Simulation summary

HfZrVS6 (R3); vdW-DF (remark: doubtful: it includes the strain energy of another functional's geometry); formation energy: -1.51 eV per atom
MoO3 (Cmcm), -1.6% biaxial strain in the (100) plane; r²SCAN+rVV10; volume: 11.9 Å³ per atom [experiment: unstrained MoO3 (Pnma): volume 12.68 Å³/atom (293 K, diffraction)]
VZr3Se5Te3 (P3m1); rVV10; net magnetic moment: 0.10 μB per atom
K2Li2HfS4 (C2/m), on the lattice of K2Li2HfSe4; MGGAC (remark: doubtful); mean electron effective mass: 0.71 electron masses